DFT results

Mg₂ZnSSe₂ in Cmc2₁, #36, arsenic substitutional on selenium, 1 in 16 | HSE06 | lattice parameter a 12.39 angstrom | unit cell dimension b 7.114 angstrom | c 6.563 angstrom | average of the 4 shortest interatomic distances from the doping site 2.597 angstrom | change in cell volume per atom 0.242 %
Na₂TaBiO₆ in R3, #146, molybdenum substitutional on tantalum, 25% Mo | r2SCAN | lattice parameter a 5.581 angstrom | c 13.87 angstrom | average of the 6 shortest interatomic distances from the doping site 1.922 angstrom | change in cell volume per atom 0.759 %
CsF₂ in I4/mmm, #139, potassium substitutional on cesium, 20% K | r2SCAN | lattice parameter a 4.087 angstrom | c 7.256 angstrom | average of the 2 shortest interatomic distances from the doping site 2.605 angstrom | change in cell volume per atom -4.806 %
WMo2Se6 in Cm | r2SCAN+D3(BJ) | lattice parameter a 13.14 angstrom | unit cell dimension b 3.305 angstrom | c 10.03 angstrom | crystal density 7.646 g/cc | average nearest-neighbor distance ⟨dNN⟩ 2.526 angstrom | angle β between the conventional lattice vectors a and c 122.1 deg
CrAl in Pnma, #62 | PBEsol (remark: doubtful) | lattice parameter a 8.483 angstrom | unit cell dimension b 4.118 angstrom | c 5.787 angstrom | crystal density 5.190 g/cc | average nearest-neighbor distance ⟨dNN⟩ 2.474 angstrom | minimum interatomic distance 2.434 angstrom
ZrSnSe₄, hafnium substitutional on zirconium in a sheet, 1 in 4 | r2SCAN | lattice parameter a 6.612 angstrom | unit cell dimension b 7.715 angstrom | geometric thickness (center to center of the outermost atoms) 3.176 angstrom | average of the 6 shortest interatomic distances from the doping site 2.685 angstrom | relative change in area per atom -0.313 %
double perovskite LiLa₂MoO₆ | HSE06 | lattice parameter a 5.551 angstrom | unit cell dimension b 5.735 angstrom | c 9.702 angstrom; vs expt.: a = 5.594, b = 5.692 Å (299.7 K, neutron powder diffraction, on the paper's own axes)
Pd2Ni3GeSi3 in Amm2 | PBEsol | lattice parameter a 3.583 angstrom | unit cell dimension b 10.75 angstrom | c 5.978 angstrom | crystal density 7.875 g/cc | average nearest-neighbor distance ⟨dNN⟩ 2.371 angstrom | minimum interatomic distance 2.298 angstrom
D019 MoCo₃ in P6₃/mmc, #194, titanium substitutional on molybdenum, 1 in 6 | PBEsol | lattice parameter a 5.032 angstrom | c 4.029 angstrom | average of the 12 shortest interatomic distances from the doping site 2.523 angstrom | change in cell volume per atom -0.315 %
LaVO3 in R-3c, Zr substituting for La, 1 in 6 | PBEsol (remark: not the ground state) | lattice parameter a 5.449 angstrom | c 13.54 angstrom | average of the 3 shortest interatomic distances from the doping site 2.091 angstrom | change in cell volume per atom -0.670 %
D022 VAl3 in I4/mmm, Re substituting for Al (site 2 of 2), 1 in 27 | r2SCAN | lattice parameter a 3.758 angstrom | c 8.196 angstrom | average of the 12 shortest interatomic distances from the doping site 2.705 angstrom | change in cell volume per atom 0.202 %
Na2MnTiS4 in P2/m, Fe substituting for Mn, 1 in 4 | r2SCAN | lattice parameter a 6.366 angstrom | unit cell dimension b 3.595 angstrom | c 6.849 angstrom | average of the 6 shortest interatomic distances from the doping site 2.510 angstrom | change in cell volume per atom -0.614 %
Ti₃Nb₂Ru₆Al in Pmm2, #25, scandium substitutional on titanium (next to 8 Ru), 1 in 6 | r2SCAN | lattice parameter a 3.108 angstrom | unit cell dimension b 6.175 angstrom | c 9.280 angstrom | average of the 8 shortest interatomic distances from the doping site 2.710 angstrom | change in cell volume per atom 1.021 %
RhAl₃ in P6₃/mmc, #194 | r2SCAN | lattice parameter a 4.255 angstrom | c 7.745 angstrom
In₃Sn in P4/mmm, #123, germanium substitutional on tin, 1 in 8 | PBEsol (remark: doubtful: the cells may differ in a second way, such as a distortion that only some of them made, so their differences needn't come from the stated change) | lattice parameter a 4.876 angstrom | c 4.292 angstrom
MgSn₄Se₅ in C2/m, #12 | r2SCAN | lattice parameter a 7.245 angstrom | unit cell dimension b 4.186 angstrom | c 17.37 angstrom